How well do first-principles methods describe C18H12N2O2 (P-1)?

Volume. In the lab it is 9.83 Å³/atom (diffraction). Calculations give 9.355 Å³/atom with r²SCAN+D3(BJ), 9.582 Å³/atom with HSE06+D3(BJ), 9.415 Å³/atom with rVV10 and 9.29 Å³/atom with r²SCAN+rVV10.